Calculated properties

Task: estimate the DFT-PBEsol result for Al2O3 (alumina) (P3121).
Answer: static dielectric constant 8
In the lab, Al2O3 (R-3c) shows a static permittivity of 9 (substrate ceramic, at 1 MHz).

Task: estimate the DFT-PBE result for LaTiO2Te (P4/mmm).
Answer: density of states within about 0.2 eV of the Fermi level 0.446 states/eV per atom and spin polarisation near the Fermi level 7.49 %

Q: What does PBE+D3 give for In2Al2O3S3 (R3)?
A: The density of states within about 0.2 eV of the Fermi level is 0.156 states/eV per atom.

Q: What does DFT-PBEsol give for WRuCuAl (Pmmm) (at 5 GPa)?
A: The density of states within about 0.2 eV of the Fermi level is 0.468 states/eV per atom and the mean Fermi velocity is 5.161 10⁵ m/s.

Q: What does DFT-PBEsol give for PbSnTe2 (P4/mmm) (+1.5% uniaxial strain along [100], other dimensions held) (remark: without LO-TO splitting)?
A: The highest zone-center phonon frequency is 86 cm⁻¹.
In experiments on unstrained Pb0.5Sn0.5Te (alloy, cubic rocksalt, Fm-3m), the highest zone-centre phonon is 41.13 cm⁻¹ (300 K, inelastic neutron scattering).

Q: What does DFT-PBE give for Pb2InNbO6 (lead indium niobate) (Amm2) (-1% biaxial strain in the (100) plane)?
A: The mean electron effective mass is 0.83 electron masses.

Q: What does PBE+U give for Ba2FeSi2O7 (P-421m)?
A: The volume is 16 Å³ per atom.

Q: What does DFT-PBEsol give for MoZrV2Si4 (Pmm2)?
A: The density of states within about 0.2 eV of the Fermi level is 0.654 states/eV per atom.

Task: estimate the GFN1-xTB (tight binding) result for WMoS2Se2 (P-6m2) (+0.5% biaxial strain in the (0001) plane) (remark: doubtful: it relaxed to a cell whose proportions differ from the given one's by over 8%; without LO-TO splitting).
Answer: highest zone-center phonon frequency 395 cm⁻¹

Q: What does HSE06@PBE give for InAlBN3 (P3m1)?
A: The calculated band gap is 1.1 eV.

Task: estimate the DFT-PBE result for Cr4ZrVC4 (C2/m).
Answer: mean distance from the Zr site to its 6 nearest neighbours 2.254 Å

Q: What does DFT-PBE give for Mn3PtNi8 (P4/mmm) (+3.6% biaxial strain in the (001) plane, other dimensions held)?
A: The mean distance to the nearest neighbour is 2.583 Å, the shortest distance from Ni to its first shell of neighbours is 2.568 Å and the longest distance from Ni to its first shell of neighbours is 2.665 Å.

Task: estimate the DFT-r2SCAN result for Cs2MoHgF6 (Fm-3m).
Answer: net magnetic moment 0.2 μB per atom

Task: estimate the r2SCAN+rVV10 result for Sr3HfTi2O9 (P4/mmm) (+2.4% uniaxial strain along [001], other dimensions held).
Answer: mean electron effective mass 0.67 electron masses

Q: What does PET-MAD-S 1.6 (machine-learned potential) give for Pb2GeSn (P3m1)?
A: The shear modulus (Hill average) is 15.65 GPa, the Young's modulus (Hill average) is 41.57 GPa, the elastic constant C11 is 63.89 GPa, the elastic constant C12 is 30.74 GPa, the elastic constant C13 is 25.32 GPa and the elastic constant C33 is 72.29 GPa.

Q: What does PET-OMat-S (machine-learned potential) give for antifluorite magnesium silicide?
A: The volume is 22 Å³ per atom.
As measured, it has a volume of 21.34 Å³/atom (diffraction).

Task: estimate the GLLB-SC result for Si3CO8 (C2) (-0.75% biaxial strain in the (001) plane).
Answer: calculated smallest direct gap 9.906 eV

Q: What does DFT-r2SCAN give for MgS (magnesium sulfide) (F-43m) (+1.5% uniaxial strain along [111])?
A: The volume is 23 Å³ per atom.
Experimentally, unstrained MgS (Fm-3m) has a volume of 17.61 Å³/atom (diffraction).

Q: What does AM05 give for rock-salt BaS (Fm-3m)?
A: The calculated band gap is 2.1 eV.
In the lab, it shows a band gap of 3.81 eV (NaCl type, single crystal, 2 K, indirect, X conduction band to Gamma valence band).

Q: What does DFT-PBEsol give for BaCaF2Cl2 (R-3m)?
A: The calculated smallest direct gap is 3.156 eV.

Task: estimate the DFT-PBE result for Ruddlesden-Popper strontium orthotitanate (I4/mmm) (at 4 GPa).
Answer: calculated band gap 2.0 eV
Experimentally, Sr2TiO4 (I4/mmm) at ambient pressure has a band gap of 3.5 eV (powder, UV-Vis against BaSO4).

Q: What does DFT-r2SCAN give for MgAg2Cd (Fm-3m)?
A: The density of states within about 0.2 eV of the Fermi level is 0.253 states/eV per atom, the mean Fermi velocity is 14.29 10⁵ m/s, the shear modulus (Hill average) is 24.83 GPa, the Young's modulus (Hill average) is 67.61 GPa, the elastic constant C11 is 89.98 GPa and the elastic constant C12 is 76.91 GPa.

Task: estimate the DFT (LDA) result for CsCl-type TiRu (at 4.5 GPa) (remark: without LO-TO splitting).
Answer: highest zone-center phonon frequency 243 cm⁻¹

Task: estimate the WC result for InScO3 (R3c) (at 20 GPa).
Answer: calculated band gap 3.3 eV

Q: What does rev-vdW-DF2 give for MgGeO2 (P4/nmm)?
A: The mean electron effective mass is 0.44 electron masses.

Q: What does DFT-PBE give for Zn3SSeTe (P3m1)?
A: The hole mass (harmonic mean over directions) is 0.244 m_e.

Q: What does DFT-PBEsol give for Cs3NbO8 (I-42m)?
A: The elastic constant C33 is 41.00 GPa, the elastic constant C44 is 8.24 GPa, the Poisson's ratio (Hill average) is 0.328, the longitudinal speed of sound in a polycrystal is 3.125 km/s, the transverse speed of sound in a polycrystal is 1.581 km/s and the elastic Debye temperature is 199.4 K.

Task: estimate the PET-OMat-S (machine-learned potential) result for PtPd3Ge4 (Pm).
Answer: shear modulus (Hill average) 45.88 GPa and Young's modulus (Hill average) 122.7 GPa

Task: estimate the MACE-MPA-0 (machine-learned potential) result for WSiC2 (P63mc) (-3% uniaxial strain along [0001]).
Answer: energy relative to the unstrained cell 4.840 meV/atom and uniaxial stress, positive in tension -4.200 GPa

Q: What does AM05 give for MnNi (P-6m2) (remark: not the ground state; doubtful)?
A: The density of states within about 0.2 eV of the Fermi level is 1.509 states/eV per atom and the mean Fermi velocity is 2.662 10⁵ m/s.

Q: What does PBE+U give for Sr4Tm2Fe7O15 (Cmmm)?
A: The volume is 14 Å³ per atom.

Task: estimate the DFT-PBE result for ZnSiO3 (zinc metasilicate) (R32).
Answer: volume 9 Å³ per atom
Experiment gives ZnSiO3 (C2/c) a volume of 11.05 Å³/atom (diffraction).